[SCAN] cubic LiI: ΔH_f = -1.48 eV atom⁻¹ [lab value: formation enthalpy -64.6 kcal/mol, or -1.4 eV/atom (NaCl type, 298 K)]
[r2SCAN] HfZrC2 (R-3m): ΔH_f = -1.10 eV atom⁻¹
[SCAN] ordered Hg0.5Zn0.5Se (P3m1) (remark: doubtful: it includes the strain energy of another functional's geometry): ΔH_f = -0.46 eV atom⁻¹
[PET-OMAD-S (machine-learned potential)] B2 LuIr: ΔH_f = -0.81 eV atom⁻¹ [lab value: formation enthalpy -171 kJ/mol (298 K, high temperature calorimetry)]
[WC] B1 TiC: ΔH_f = -0.94 eV atom⁻¹ [lab value: formation enthalpy -184.1 kJ/mol (298.15 K, oxygen bomb calorimetry)]
[PET-MAD-S 1.6 (machine-learned potential)] In3W (Fm-3m): ΔH_f = 0.87 eV atom⁻¹
[r2SCAN] Pt2In3 (P-3m1): ΔH_f = -0.60 eV atom⁻¹
[PBEsol] TiNiSi (F-43m): ΔH_f = -0.82 eV atom⁻¹
[MACE-MPA-0 (machine-learned potential)] vacancy-ordered double perovskite Rb2SnCl6 (Fm-3m): ΔH_f = -1.62 eV atom⁻¹ [lab value: formation enthalpy -1529 kJ/mol (single crystal, 298 K)]
[optB88-vdW] B2NP (P-4m2): ΔH_f = -0.52 eV atom⁻¹
[PET-OMat-S+D3(BJ) (machine-learned potential)] ordered Sc0.5In0.5N (R-3m): ΔH_f = -0.99 eV atom⁻¹
[revPBE] PbCdSe2 (R-3m): ΔH_f = -0.56 eV atom⁻¹
[PBEsol] KNaTe (P4/nmm): ΔH_f = -0.98 eV atom⁻¹
[LDA] PtCuAl (P3m1): ΔH_f = -0.35 eV atom⁻¹
[PET-OMAD-S (machine-learned potential)] delta′-LiAl3 (Pm-3m): ΔH_f = -0.08 eV atom⁻¹
[r2SCAN] Pt2Si3 (P-3m1): ΔH_f = -0.31 eV atom⁻¹
[LDA] In2GaN3 (P-3m1) (remark: doubtful: it includes the strain energy of another functional's geometry): ΔH_f = -0.25 eV atom⁻¹
[PBEsol+SOC] CsCl-type TiRu: ΔH_f = -0.75 eV atom⁻¹ [lab value: formation enthalpy -154 kJ/mol (by calorimetry)]
[PBEsol] ordered Cd0.5Hg0.5Te (P3m1): ΔH_f = -0.25 eV atom⁻¹
[PBEsol] Li6BiSb (Pmmn), 2/2 SL: ΔH_f = -0.61 eV atom⁻¹
[r2SCAN] TiWN (I4_1md): ΔH_f = -0.84 eV atom⁻¹
[r2SCAN] L12 LaSn3 (Pm-3m): ΔH_f = -0.56 eV atom⁻¹ [lab value: formation enthalpy -0.6571 eV/atom]
[MACE-MPA-0 (machine-learned potential)] NaNSiO (R3m): ΔH_f = -0.72 eV atom⁻¹
[PBEsol] YNi2B2C (I4/mmm): ΔH_f = -0.56 eV atom⁻¹
[PET-OMAD-S (machine-learned potential)] rock-salt InSb (Fm-3m): ΔH_f = 0.01 eV atom⁻¹ [lab value: InSb (zincblende, F-43m): formation enthalpy -30.5 kJ/mol, or -0.158 eV/atom (300 K)]
[r2SCAN] 3C-SiC: ΔH_f = -0.36 eV atom⁻¹ [lab value: formation enthalpy -65.3 kJ/mol (β, cubic, 298 K)]
[revPBE] AgCuSn2 (P-3m1): ΔH_f = 0.08 eV atom⁻¹
[SevenNet-0 (machine-learned potential)] TiSe2 (I4_1/amd): ΔH_f = -1.00 eV atom⁻¹
[WC] cubic perovskite KMgF3: ΔH_f = -3.29 eV atom⁻¹
[r2SCAN] TiAgAl (I4mm): ΔH_f = -0.22 eV atom⁻¹
[r2SCAN] ScP2 (P6/mmm): ΔH_f = -0.52 eV atom⁻¹
[PBE+D3] rock-salt SrSe (Fm-3m): ΔH_f = -2.07 eV atom⁻¹ [lab value: formation enthalpy -385.8 kJ/mol (298 K)]